Computed values

Within DFT (PBEsol), indium bismuthide [#129] is found to have a D(E) averaged from about 0.2 eV below to about 0.2 eV above E_F of 0.291 states/eV per atom and a Fermi-surface average of v_F of 6.613 10⁵ m/s. Within DFT (PBEsol), triclinic silver dimolybdate (+2% equibiaxial strain in (100), other strain components zero) is found to have a calculated E_g of 1.37 eV. Measurements on unstrained Ag2Mo2O7 (P-1) find a band gap of 2.63 eV (diffuse reflectance). Within PET-MAD-S 1.6 (machine-learned potential), Hg5Se4Te [#160] is found to have a lowest zone-center optical phonon frequency (negative if imaginary) of 16.00 cm^-1. lead zinc tungstate [#87] (pressure: 3 GPa) was studied in DFT (r2SCAN), where its calculated E_g equals 2.69 eV. In6Te2S [#12] was studied in DFT (PBEsol), where its density equals 6.388 g/cm^3, its average nearest-neighbour interatomic distance equals 2.942 angstrom, its lattice parameter a equals 13.21 angstrom, its cell parameter along the b axis equals 4.221 angstrom, its unit-cell edge length c equals 9.128 angstrom and its conventional-cell β equals 94.43 deg. MoPd8 [#139] ((001) in-plane biaxial strain of +0.75%) was studied in DFT (r2SCAN), where its V/N equals 14.9 Å³ per atom. Within BEEF-vdW, BaSrFe4O8 [#162] (remark: not the ground state) is found to have a magnetic moment per atom of 1.43 Bohr magnetons per atom. Within PBE0-1/3, Ga8AsP3Sb4 [#5] is found to have a calculated E_g of 2.60 eV. Within DFT (r2SCAN), Li6PO5Br [F-43m] (+1.5% biaxial strain in the (001) plane, other dimensions held) is found to have a calculated E_g of 6.08 eV. Within MACE-MPA-0+D3(BJ) (machine-learned potential), cadmium metavanadate [#38] is found to have a lowest zone-center optical phonon frequency (negative if imaginary) of 44.43 cm^-1. Within DFT (PBEsol), HfMoZr4N6 [#6] (uniaxial [001] strain of +1.2%) is found to have a V/N of 11.4 Å³ per atom. Within MACE-MPA-0 (machine-learned potential), Y6CP2S3 [#12] is found to have an incompressibility of 88 GPa. Li2BaGeSTeSe2 [Cm] (on the lattice of Li2BaSiSTeSe2) was studied in MS2, where its calculated E_g equals 1.52 eV. Within DFT (LDA), LaBr3 [R-3] is found to have an incompressibility of 9 GPa. Hg3PbTe4 [#215] was studied in DFT (r2SCAN), where its incompressibility equals 35 GPa. Within DFT (PBEsol), CrFe5Al2 [#139] (uniaxial [001] strain of -2.4%) is found to have a magnetic moment per atom of 0.52 Bohr magnetons per atom. GdPdGe [P-62m] was studied in DFT (r2SCAN), where its D(E) averaged from about 0.2 eV below to about 0.2 eV above E_F equals 0.292 states/eV per atom, its spin polarization near E_F equals 5.55 %, its Hill shear modulus equals 48.06 GPa, its VRH-averaged elastic modulus E equals 125.6 GPa, its single-crystal elastic constant C11 equals 165.6 GPa and its single-crystal elastic constant C12 equals 69.46 GPa. Hf4Ta4MnRu7 [#215] was studied in DFT (r2SCAN), where its formation energy from the elements equals -0.56 eV per atom. Zr2WSi2 [P4/mbm] was studied in vdW-DF, where its D(E) averaged from about 0.2 eV below to about 0.2 eV above E_F equals 0.368 states/eV per atom. CdHgZnTe3 [#107] (pressure: 1 GPa) was studied in BEEF-vdW, where its V/N equals 27.9 Å³ per atom. K3Na2AuO2Te [#115] (+2% equibiaxial strain in (001), other strain components zero) was studied in hybrid DFT (HSE06), where its calculated minimum direct band gap equals 2.846 eV, its harmonic mean of the directional hole effective masses equals 1.217 m_0, its E_strained − E_unstrained equals 3.781 meV atom⁻¹ and its mean biaxial stress (tension positive) equals 1.063 GPa. Within DFT (r2SCAN), niobium arsenide [#109] is found to have a Hill shear modulus of 94.81 GPa, a VRH-averaged elastic modulus E of 240.2 GPa, a single-crystal elastic constant C11 of 288.8 GPa, a single-crystal elastic constant C12 of 142.6 GPa, a single-crystal elastic constant C13 of 114.9 GPa and a single-crystal elastic constant C33 of 235.6 GPa. Within LDA+U, Sr2CoZnO2Se2 [P3m1] is found to have a largest on-site spin moment of 2.496 μB. Within DFT (PBEsol), NiFe3O6 [Cmmm] (-3% uniaxial strain along [001]) is found to have a magnetic moment per atom of 0.26 Bohr magnetons per atom. Sc2GeO5 [#15] was studied in hybrid DFT (HSE06), where its calculated minimum direct band gap equals 6.191 eV. Within MACE-MPA-0 (machine-learned potential), Mg4Zn3CdSe8 [#5] (under uniaxial strain of +4.5% in the [001] direction, other dimensions fixed) is found to have an E_strained − E_unstrained of 12.30 meV atom⁻¹ and a stress along the uniaxial loading direction (positive for tension) of 3.237 GPa. TaNbCo4 [#186] was studied in DFT (PBEsol), where its D(E) averaged from about 0.4 eV below to about 0.4 eV above E_F equals 1.437 states/eV per atom, its spin polarization near E_F equals -4.57 % and its largest on-site spin moment equals 0.312 μB. Cs2ScAlC4O12 [#2] was studied in rMS-RPBEl, where its formation energy from the elements equals -1.90 eV per atom. Pd3Ni4 [#71] was studied in DFT (r2SCAN), where its magnetic moment per atom equals 0.60 Bohr magnetons per atom. Au8Li [#139] was studied in HISS, where its V/N equals 17.0 Å³ per atom. Within PET-MAD-S 1.6+D3(BJ) (machine-learned potential), C4H5N3O2 [#1] (pressure: 2 GPa) is found to have a V/N of 8.4 Å³ per atom. In the lab, C4H5N3O2 (P1) at ambient pressure shows a volume of 9.69 Å³/atom (105 K, diffraction). DyRu2BP [#63] was studied in HISS, where its V/N equals 14.6 Å³ per atom.